cubic Mn₂GaS₄ (space group #227)
functional: PBEsol
remark: not the ground state
mean atomic volume: 17.7 Å3/atom

orthorhombic Zr₃TiSe₈ (space group #65), ε_[010] = +1.5%, uniaxial
functional: HSE06
mean atomic volume: 25.8 Å3/atom

tetragonal CaIr₂Sn₇ (space group #139)
functional: r2SCAN+rVV10+SOC
mean atomic volume: 23.1 Å3/atom

Heusler YPd₂Bi
functional: r²SCAN
mean atomic volume: 20.5 Å3/atom

orthorhombic Hg₃ZnS₂Se₂ (space group #35), ε_[100] = -3%, uniaxial
functional: PBEsol
mean atomic volume: 25.2 Å3/atom

monoclinic BaSrMgGa₂As₄ (space group #8)
functional: r²SCAN
mean atomic volume: 25.0 Å3/atom

rhombohedral PbRhF₆ (space group #166)
functional: PBEsol
mean atomic volume: 13.2 Å3/atom

orthorhombic ZrS₃ (space group #63), ε_[001] = +0.5%, uniaxial
functional: GFN1-xTB (tight binding)
remark: doubtful: it relaxed to a cell whose proportions differ from the given one's by over 8%
mean atomic volume: 19.1 Å3/atom

orthorhombic WMoRuNi (space group #25)
functional: AM05
mean atomic volume: 13.7 Å3/atom

triclinic AuSe₂Br₆ (space group #2), pressurized to 1 GPa
functional: r2SCAN+D3(BJ)
mean atomic volume: 29.0 Å3/atom

monoclinic NiAgCu₆ (space group #10), pressurized to 5 GPa
functional: SevenNet-0 (machine-learned potential)
mean atomic volume: 12.1 Å3/atom

trigonal GeC (space group #156), pressurized to 4 GPa
functional: PET-MAD-S 1.6+D3(BJ) (machine-learned potential)
mean atomic volume: 11.6 Å3/atom

LaCuGa3 (space group I4mm), +1% uniaxial strain along [110]
functional: PBEsol
mean atomic volume: 18.7 Å3/atom
measured: unstrained LaCuGa3 (I4mm): volume = 19.17 Å³/atom (293 K, diffraction)

MnCo2Zn (space group Fm-3m)
functional: OFR2
mean atomic volume: 11.0 Å3/atom

orthorhombic NiGe₂ (space group #64), (010) plane strained biaxially by +1%
functional: PBEsol
mean atomic volume: 14.9 Å3/atom

tetragonal MnPt₃Ni₄ (space group #123), (001) plane strained biaxially by +0.5%
functional: PET-OMat-S (machine-learned potential)
remark: not the ground state
mean atomic volume: 13.1 Å3/atom

BaSrScFeO6 (space group F-43m)
functional: r²SCAN
mean atomic volume: 12.4 Å3/atom

orthorhombic Ga₂Te₃ (space group #44)
functional: MS1
mean atomic volume: 32.8 Å3/atom

La8As2Sb2SeS3 (space group C2/m)
functional: PET-OMat-S (machine-learned potential)
mean atomic volume: 29.2 Å3/atom

cubic HfSTe (space group #216)
functional: PBEsol
mean atomic volume: 26.7 Å3/atom

tetragonal CS₂ (space group #136)
functional: rVV10
mean atomic volume: 25.5 Å3/atom

body-centered cubic Ag₃PO₄, ε_[001] = +0.8%, uniaxial
functional: MACE-MPA-0 (machine-learned potential)
mean atomic volume: 14.4 Å3/atom
measured: unstrained Ag3PO4 (P-43n): volume = 13.68 Å³/atom (diffraction)

rhombohedral Si₂C₃ (space group #160), pressurized to 4 GPa
functional: rev-vdW-DF2
mean atomic volume: 9.6 Å3/atom

orthorhombic In₂Ga₃P₅ (space group #44), (100) plane strained biaxially by +0.8%
functional: HSE06
mean atomic volume: 22.7 Å3/atom

orthorhombic In₂Al₃As₃Sb₂ (space group #44)
functional: r²SCAN
mean atomic volume: 27.5 Å3/atom

rhombohedral SbBSe (space group #166)
functional: rVV10
mean atomic volume: 19.8 Å3/atom

monoclinic Ge₅Si₇C₄ (space group #6), ε_[001] = +2%, uniaxial
functional: r²SCAN
mean atomic volume: 15.7 Å3/atom

beta-CsPbBr₃, ε_[100] = -2%, uniaxial
functional: PET-MAD-S 1.6 (machine-learned potential)
mean atomic volume: 40.4 Å3/atom
measured: unstrained CsPbBr3 (Pnma): volume = 39.83 Å³/atom (diffraction)

tetragonal TaPd₇ (space group #139), (110) plane strained biaxially by -1.5%
functional: r²SCAN
mean atomic volume: 14.9 Å3/atom

monoclinic Ti₅Mg₂ (space group #12), ε_[010] = +0.75%, uniaxial
functional: MACE-MPA-0 (machine-learned potential)
mean atomic volume: 18.3 Å3/atom

orthorhombic Si₃C₂Ge (space group #21), pressurized to 9 GPa
functional: PBEsol
mean atomic volume: 12.6 Å3/atom

ZrTeFI (space group P1)
functional: rVV10
mean atomic volume: 25.8 Å3/atom